First-principles data

hcp yttrium; DFT-PBEsol (remark: doubtful); isotropically averaged linear thermal expansion coefficient (TEC) at 300 K 7.141 10⁻⁶/K [experiment: linear thermal expansion coefficient 10.6 10⁻⁶/K (hcp, 298 K)]
rock-salt barium selenide, at 2 GPa; DFT-PBEsol (remark: without LO-TO splitting); top zone-centre optical mode 119 cm-1 [experiment: BaSe (Fm-3m) at ambient pressure: highest zone-centre phonon 100 cm⁻¹ (infrared reflection TO mode)]
Ge1 Si2 [P3m1]; DFT-PBEsol; volume per atom 20.8 A^3/atom
B1 Ga2 P3 [P3m1]; DFT-PBEsol; minimum optical phonon frequency ω_min at the Γ point (imaginary modes negative) 73.22 cm-1
C2 Hf1 N1 Zr2 [P3m1]; DFT (LDA); formation enthalpy -1.41 eV per atom
Li1 Na1 O1 [F-43m]; DFT (r2SCAN) (remark: doubtful: it includes the strain energy of another functional's geometry); excess enthalpy over a mechanical mixture of Fm-3m Li2O and Fm-3m Na2O 142.4 meV atom⁻¹
hexagonal lanthana, at 6 GPa; PET-OMAD-S (machine-learned potential) (remark: doubtful: it relaxed to a cell whose proportions differ from the given one's by over 8%); elastic tensor component C44 98.96 GPa; Poisson's ratio (Hill) 0.254; v_L (polycrystal) 7.092 km/s; S-wave velocity of the polycrystalline material 4.072 km/s; Debye temperature from elastic wave velocities 544.5 K [experiment: La2O3 (P-3m1) at ambient pressure: Debye temperature 433 K]
PdRh3 [Pm-3m]; DFT-PBE; average DOS within approximately ±0.4 eV of the Fermi level 1.763 states/eV per atom; ΔH_mix from the Fm-3m end members Pd and Rh 95.05 meV atom⁻¹
Al1 N2 Sc1 [P3m1]; PET-OMAD-S (machine-learned potential); volume per atom 12.3 A^3/atom
Ge1 Si1 [P-3m1], +2% biaxial strain in the (0001) plane; DFT-PBEsol; Voigt–Reuss–Hill shear modulus 50.74 GPa; E_VRH 122.4 GPa; elastic tensor component C11 140.9 GPa; elastic tensor component C12 36.57 GPa; elastic tensor component C13 24.73 GPa; elastic tensor component C33 172.9 GPa
GaAlP2 [P-4m2]; PET-OMAD-S (machine-learned potential) (remark: without LO-TO splitting); top zone-centre optical mode 426 cm-1
ZnAl2O4 spinel [Fd-3m], +2.4% uniaxial strain along [001]; DFT-PBEsol; volume per atom 9.6 A^3/atom [experiment: unstrained ZnAl2O4 (Fd-3m): volume 9.44 Å³/atom (diffraction)]
BN (boron nitride) [F-43m], -1% biaxial strain in the (110) plane; WC; volume per atom 5.8 A^3/atom [experiment: unstrained BN (F-43m): volume 5.91 Å³/atom (diffraction)]
rock-salt quicklime, at 16 GPa; PBE0@PBE; computed band gap 6.31 eV [experiment: CaO (Fm-3m) at ambient pressure: band gap 6.9 eV (direct, from optical data)]
Ge1 Hf1 S1 [P4/nmm]; PET-OMAD-S (machine-learned potential); bulk elastic modulus 132 GPa
antifluorite sodium oxide; DFT-PBEsol (remark: without LO-TO splitting); top zone-centre optical mode 281 cm-1